Calculated properties

crystal	space group	system	theory	remark	result	expt.
hexagonal perovskite Ba5O15Ta4	-	-	r²SCAN	-	static dielectric constant 38.9	static permittivity 28 (ceramic, at 5.55 GHz)
monoclinic FInO3Te	P2_1/c	-	r²SCAN+rVV10	-	mean on site force constant (In) 265 N/m; mean on site force constant (Te) 427 N/m; mean on site force constant (O) 222 N/m; mean on site force constant (F) 78 N/m	-
tetragonal GaLaO4Sr	I4mm	-	r²SCAN	-	electron Frohlich coupling 2.56; electron polaron binding 161 meV; electron polaron mass 1.2 m_e; hole Frohlich coupling 4.91; hole polaron binding 317 meV; hole polaron mass 10 m_e	-
monoclinic Bi2Ca2O5	P2_1/c	electron carriers	r²SCAN+SOC	-	Seebeck coefficient at 600 K (doping 1e+18 per cm³) -653 μV/K; Seebeck coefficient at 600 K (doping 1e+19 per cm³) -455 μV/K; Seebeck coefficient at 600 K (doping 1e+20 per cm³) -258 μV/K; Seebeck coefficient at 600 K (doping 1e+21 per cm³) -70 μV/K	-
orthorhombic Br3CsPb	-	-	r²SCAN+rVV10	-	mean on site force constant (Cs) 27 N/m; mean on site force constant (Pb) 64 N/m; mean on site force constant (Br) 37 N/m	-
hexagonal O3S4Sr3V2	P6_3	-	r²SCAN	-	mean on site force constant (Sr) 80 N/m; mean on site force constant (V) 434 N/m; mean on site force constant (O) 230 N/m; mean on site force constant (S) 107 N/m	-
rhombohedral Br6Na3Sm	R-3	electron carriers	HSE	-	highest power factor over relaxation time (300 K) 13 ×10¹⁰ W/(m K² s); highest power factor over relaxation time (600 K) 14 ×10¹⁰ W/(m K² s); highest power factor over relaxation time (900 K) 13 ×10¹⁰ W/(m K² s)	-
monoclinic F7In3Si	Cm	p-type conduction	r²SCAN+SOC	-	Seebeck coefficient at 600 K (doping 1e+18 per cm³) 703 μV/K; Seebeck coefficient at 600 K (doping 1e+19 per cm³) 505 μV/K; Seebeck coefficient at 600 K (doping 1e+20 per cm³) 306 μV/K; Seebeck coefficient at 600 K (doping 1e+21 per cm³) 112 μV/K	-
RbVCl3	P63/mmc	at 300 K	r²SCAN+U+rVV10	-	median speed (heat carriers along the worst direction) 1.4 km/s; median lifetime (heat carriers along the worst direction) 2.0 ps	-
BaGa4O7	Pmn21	-	r²SCAN	signs depend on the cell's orientation	piezoelectric strain coefficient (d15) 8.0 pC/N; piezoelectric strain coefficient (d24) 16.2 pC/N; piezoelectric strain coefficient (d31) -0.8 pC/N; piezoelectric strain coefficient (d32) -4.9 pC/N; piezoelectric strain coefficient (d33) 30.0 pC/N	-
H-BLaO3	-	-	r²SCAN	-	volume 12.9 Å³/atom	volume 12.86 Å³/atom (diffraction)
rhombohedral Ca2SeTe	R-3m	-	r²SCAN+rVV10	-	rms displacement along one axis at 0 K (Ca) 0.053 Å; rms displacement along one axis at 0 K (Te) 0.039 Å; rms displacement along one axis at 0 K (Se) 0.044 Å	-
orthorhombic Ca2N3Ta	Cmc2_1	T/K = 300	r²SCAN	-	lattice thermal conductivity 15 W/(m K); isotopically pure lattice thermal conductivity 15 W/(m K); lattice thermal conductivity in 100 nm grains 7.8 W/(m K); lattice thermal diffusivity 7.6 mm²/s; isochoric heat capacity 1.97 MJ/(m³ K); heat capacity weighted anharmonic linewidth percent of frequency 1.3	-
rhombohedral SeSr2Te	R-3m	T/K = 300	r²SCAN+rVV10	-	median free path (heat carriers) 28 nm; median speed (heat carriers) 1.9 km/s; median lifetime (heat carriers) 13 ps	-
monoclinic H2O14PdS4	P2_1/c	-	r²SCAN+rVV10 and HSE06	-	static dielectric constant 5.0	-
monoclinic ClErH2O2	P2_1/m	p-type conduction	r²SCAN+SOC	-	Seebeck coefficient at 600 K (doping 1e+18 per cm³) 684 μV/K; Seebeck coefficient at 600 K (doping 1e+19 per cm³) 486 μV/K; Seebeck coefficient at 600 K (doping 1e+20 per cm³) 292 μV/K; Seebeck coefficient at 600 K (doping 1e+21 per cm³) 129 μV/K	-
LiTiO(PO4)	Pnma	-	r²SCAN	-	vibrational free energy (50 K) 88 meV/atom; vibrational free energy (100 K) 88 meV/atom; vibrational free energy (200 K) 81 meV/atom; vibrational free energy (298 K) 69 meV/atom; vibrational free energy (600 K) -1 meV/atom; vibrational free energy (1000 K) -145 meV/atom	-
IrTe2	P-3m1	-	r²SCAN	-	plasma energy 4.8 eV; root mean square Fermi speed 0.60 ×10⁶ m/s; states of both spins at Fermi level 0.61 per eV per atom; electron phonon coupling lambda 0.91; transport electron phonon coupling 0.89; phonon energy below which half of the transport coupling lies 9.4 meV	plasma energy 4.84 eV (roughly, in the basal plane, at 300 K, by optical reflectance, on a single crystal)
monoclinic CaLaMnMoO6	Pc	-	r²SCAN+U	-	rms displacement along one axis at 298 K (Ca) 0.091 Å; rms displacement along one axis at 298 K (La) 0.081 Å; rms displacement along one axis at 298 K (Mn) 0.075 Å; rms displacement along one axis at 298 K (Mo) 0.063 Å; rms displacement along one axis at 298 K (O) 0.091 Å	-
tetragonal F2Fe2OSe2Sr2	I4/mmm	-	r²SCAN and HSE06	-	strongest infrared line 416 cm-1; strongest infrared line's intensity 1730 km/mol; total infrared intensity 4024 km/mol; highest polar longitudinal frequency 494 cm-1	-
InSnVF6	P1	-	r²SCAN+U+rVV10 and HSE06	-	highest polar longitudinal frequency 605 cm-1	-
cubic CdMg3Te4	P-43m	-	r²SCAN+rVV10 and r²SCAN	-	strongest infrared line 244 cm-1; strongest infrared line's intensity 1391 km/mol; total infrared intensity 1802 km/mol; highest polar longitudinal frequency 287 cm-1	-
monoclinic F3MoO	Cm	-	r²SCAN+U+rVV10 and HSE06	-	electronic permittivity 4.31; ionic permittivity 9.44; refractive index 2.08; birefringence 0.784; reflectance below the gap 0.122; electronic polarisability 7.76 Å³ per formula unit	-
monoclinic As2H2KO8Sc	C2/c	T/K = 300	r²SCAN	-	frequency below which heat is carried (50%) 77 cm-1; frequency below which heat is carried (90%) 343 cm-1	-